First-principles data

At the SevenNet-l3i5+D3(BJ) (machine-learned potential) level, CdSnO2 (P4mm) (P = 2 GPa) (remark: without LO-TO splitting) shows a highest optical phonon frequency at Γ of 432 1/cm.

In experiments on unstrained SiC (3-layer polytype, F-43m), the highest zone-centre phonon is 795 cm⁻¹ (Raman). At the DFT (LDA) level, silicon carbide (P-6m2) (uniaxial strain ε = +2% along [1-100]) (remark: without LO-TO splitting) shows a highest optical phonon frequency at Γ of 999 1/cm.

According to SevenNet-l3i5 (machine-learned potential), SrSnHf2O6 (P4/mmm) (remark: without LO-TO splitting) has a highest optical phonon frequency at Γ of 729 1/cm.

At the DFT-PBEsol level, L12 PdCo3 (remark: without LO-TO splitting) shows a highest optical phonon frequency at Γ of 243 1/cm.

At the PET-OMat-S (machine-learned potential) level, a freestanding sheet of carbon (remark: without LO-TO splitting) shows a highest optical phonon frequency at Γ of 1554 1/cm.

At the DFT (LDA) level, B6PSb5 (P3m1) (remark: without LO-TO splitting) shows a highest optical phonon frequency at Γ of 748 1/cm.

Experimentally, Sn (alpha (diamond cubic), Fd-3m) has a highest zone-centre phonon of 196.7 cm⁻¹ (film, 300 K, Raman mapping). At the PET-OMAD-S (machine-learned potential) level, gray tin (tin) (remark: without LO-TO splitting) shows a highest optical phonon frequency at Γ of 183 1/cm.

According to MACE-MPA-0 (machine-learned potential), Ta2NbPN2 (Pm) (remark: without LO-TO splitting) has a highest optical phonon frequency at Γ of 405 1/cm.

According to MACE-MPA-0 (machine-learned potential), Co2PtNi5 (Cmmm) (remark: without LO-TO splitting) has a highest optical phonon frequency at Γ of 252 1/cm.

At the rev-vdW-DF2 level, TaZrSe2 (P-6m2) (remark: without LO-TO splitting) shows a highest optical phonon frequency at Γ of 285 1/cm.

Measurements on unstrained GeO2 (rutile, P42/mnm) find a highest zone-centre phonon of 870 cm⁻¹ (single crystal, nonpolarized backscattering Raman). According to DFT-PBE, rutile GeO2 (P42/mnm) (+1.5% biaxial strain in the (001) plane, other dimensions held) (remark: without LO-TO splitting) has a highest optical phonon frequency at Γ of 753 1/cm.

According to DFT (LDA), In3GaSb4 (P-43m) (remark: doubtful; without LO-TO splitting) has a highest optical phonon frequency at Γ of 194 1/cm.

Measurements on CuO (monoclinic tenorite, C2/c) find a highest zone-centre phonon of 633.5 cm⁻¹ (powder, in situ Raman). At the PBE+D4 level, copper(II) oxide (P42/mmc) (remark: without LO-TO splitting) shows a highest optical phonon frequency at Γ of 536 1/cm.

At the PET-OMAD-S (machine-learned potential) level, In2GaP3 (I-4m2) (remark: without LO-TO splitting) shows a highest optical phonon frequency at Γ of 336 1/cm.

In experiments on CeO2 (fluorite, Fm-3m), the highest zone-centre phonon is 465 cm⁻¹. At the DFT-PBE level, CeO2 (I41/amd) (remark: without LO-TO splitting) shows a highest optical phonon frequency at Γ of 457 1/cm.

At the PET-OMat-S (machine-learned potential) level, LaCdGe (P-6m2) (remark: without LO-TO splitting) shows a highest optical phonon frequency at Γ of 203 1/cm.

At the rev-vdW-DF2 level, PbBrI (P3m1) (-0.8% (0001) biaxial strain) (remark: without LO-TO splitting) shows a highest optical phonon frequency at Γ of 120 1/cm.

As measured, unstrained Ge (4-layer polytype, P63/mmc) has a highest zone-centre phonon of 299 cm⁻¹ (powder, Raman). At the GFN1-xTB (tight binding) level, hexagonal-diamond germanium (P63/mmc) (sheared by +3.6% between the [11-20] and [0001] axes) (remark: without LO-TO splitting) shows a highest optical phonon frequency at Γ of 233 1/cm.

In the lab, unstrained CuAlO2 (rhombohedral delafossite, R-3m) shows a highest zone-centre phonon of 767.2 cm⁻¹ (Raman spectroscopy). According to DFT-r2SCAN, 2H-copper(I) aluminate (+2.4% (0001) biaxial strain) (remark: without LO-TO splitting) has a highest optical phonon frequency at Γ of 834 1/cm.

Experimentally, unstrained MgSiO3 (R-3) has a highest zone-centre phonon of 802 cm⁻¹ (powder, 293 K, Raman spectroscopy). At the rigid-ion Morse (force field) level, magnesium metasilicate (C2/m) (uniaxial strain ε = +2.25% along [010]) (remark: without LO-TO splitting) shows a highest optical phonon frequency at Γ of 917 1/cm.

According to DFT-PBEsol, strontium disilicide (P-3m1) (remark: without LO-TO splitting) has a highest optical phonon frequency at Γ of 416 1/cm.

At the DFT-PBEsol level, luzonite-type InGa3P4 (remark: without LO-TO splitting) shows a highest optical phonon frequency at Γ of 357 1/cm.

According to DFT-PBEsol, AgYO2 (P63/mmc) (remark: without LO-TO splitting) has a highest optical phonon frequency at Γ of 653 1/cm.

According to PET-OMat-S (machine-learned potential), GeSiS4 (I-4) (uniaxial strain ε = -1.5% along [001]) (remark: without LO-TO splitting) has a highest optical phonon frequency at Γ of 510 1/cm.

At the PET-MAD-S 1.6+D3(BJ) (machine-learned potential) level, Zn2SSe (P-4m2) (remark: without LO-TO splitting) shows a highest optical phonon frequency at Γ of 290 1/cm.

According to DFT-PBEsol, BAlAsSb (P3m1) (remark: without LO-TO splitting) has a highest optical phonon frequency at Γ of 539 1/cm.

Experiment gives unstrained ZnS (F-43m) a highest zone-centre phonon of 277 cm⁻¹ (Raman scattering at room temperature). At the DFT-PBE level, wurtzite zinc(II) sulfide (P63mc) (-1.2% (11-20) biaxial strain) (remark: without LO-TO splitting) shows a highest optical phonon frequency at Γ of 330 1/cm.

According to MACE-MPA-0 (machine-learned potential), Cr2AlTaSe6 (R3) (remark: without LO-TO splitting) has a highest optical phonon frequency at Γ of 260 1/cm.

At the r2SCAN+rVV10 level, CaZnO2 (P3m1) (remark: without LO-TO splitting) shows a highest optical phonon frequency at Γ of 533 1/cm.

At the DFT-PBEsol level, ScInN2 (P3m1) (+0.75% (0001) biaxial strain) (remark: without LO-TO splitting) shows a highest optical phonon frequency at Γ of 553 1/cm.

At the PET-OMAD-S (machine-learned potential) level, BaCaTi2O6 (Fm-3m) (+3% (110) biaxial strain, out-of-plane dimension fixed) (remark: without LO-TO splitting) shows a highest optical phonon frequency at Γ of 733 1/cm.

At the GFN1-xTB (tight binding) level, Al5GaP6 (P31m) (+1.6% (0001) biaxial strain, out-of-plane dimension fixed) (remark: without LO-TO splitting) shows a highest optical phonon frequency at Γ of 359 1/cm.